{"formula": "YZn8In7Al8O32", "sg": "C2/m", "xc": "r2SCANh", "net magnetic moment μ [μ_B/atom]": 0.00}
{"formula": "TiVAl2", "sg": "P4/mmm", "case": "(1 1 0) facet", "xc": "DFT (r2SCAN)", "work function [eV]": 4.17}
{"formula": "Co4Ga3Ge", "sg": "Im-3m", "xc": "DFT (r2SCAN)", "root mean square Fermi velocity [10⁵ m/s]": 5.93, "plasma energy along the a direction [eV]": 4.49, "plasma frequency along the b axis [eV]": 4.49, "ħω_p,c [eV]": 4.49}
{"formula": "BaAl2Te4", "sg": "P4/nbm", "measured": "volume = 34.77 Å³/atom (diffraction)", "xc": "r2SCAN+rVV10", "average volume per atom [Å3/atom]": 35.0}
{"formula": "ordered Hf0.5Ti0.5O2", "sg": "P2_12_12", "case": "Zn interstitial defect", "xc": "the study of a defect (r2SCAN, against HSE06's band edges, with one trapped carrier's self-interaction removed)", "E_form (mid-gap Fermi level, growth conditions favoring the defect) [eV]": -1.12, "interstitial formation energy at mid-gap (elemental reference) [eV]": -1.12}
{"formula": "Hf6NiSb2", "sg": "P-62m", "case": "(10-10) facet, ISPIN = 1", "xc": "DFT (r2SCAN)", "work function [eV]": 4.10}
{"formula": "Cu2ZnSnS4 (copper zinc tin sulfide)", "sg": "I-4", "xc": "the study of doping limits (r2SCAN+rVV10, against HSE06's band edges)", "upper limit of the Fermi level under n-type doping, measured down from the CBM [eV]": 0.525, "Fermi-level limit for hole doping, measured upward from the top of the valence band [eV]": 0.16}
{"formula": "BiSbS3", "sg": "Pnma", "case": "(1 0 0) facet", "xc": "DD-RSH-CAM, as a correction to r2SCAN+rVV10", "DD-RSH-CAM ionization potential [eV]": 5.72, "DD-RSH-CAM electron affinity [eV]": 4.20}
{"formula": "CeIrCd2", "sg": "Cmcm", "xc": "DFT (r2SCAN)", "remark": "the magnetic order is undecided", "net magnetic moment μ [μ_B/atom]": 0.00}
{"formula": "Zr6RhTe2", "sg": "P-62m", "xc": "DFT (r2SCAN)", "average volume per atom [Å3/atom]": 21.7}
{"formula": "LiCu7P8N16", "sg": "I-4", "xc": "B3LYP", "calculated density [g cm⁻³]": 4.87, "ΔE vs. competing phases [meV atom⁻¹]": 23}
{"formula": "NbRh", "sg": "P2/m", "measured": "NbRh (P4/mmm): volume = 15.38 Å³/atom (diffraction)", "xc": "DFT (r2SCAN)", "average volume per atom [Å3/atom]": 15.7}
{"formula": "chalcopyrite BeGeN2", "measured": "BeGeN2 (Pmc21): band gap = 4.9 eV (powder, diffuse reflectance)", "xc": "G0W0 with spin-orbit coupling", "calculated energy gap [eV]": 4.99}
{"formula": "Zr10Sn7", "sg": "P-31m", "xc": "DFT (r2SCAN)", "G-modulus [GPa]": 59, "Young's modulus E [GPa]": 149}
{"formula": "β-zinc pyrovanadate", "case": "Ge substitutional on vanadium", "xc": "r2SCAN, against HSE06's band edges", "donor ionisation energy (EC − ED) [eV]": 2.75, "energy of the defect's acceptor level (E_VBM = 0) [eV]": 0.83, "deepest defect level measured from the nearest band edge [eV]": 0.83, "peak emission energy Eem of the defect [eV]": 1.46, "classical capture barrier height in the configuration coordinate diagram [eV]": 0.40}
{"formula": "V5AlC2", "sg": "Cmcm", "case": "no spin", "xc": "DFT (r2SCAN)", "formation energy per atom [eV/atom]": -0.49}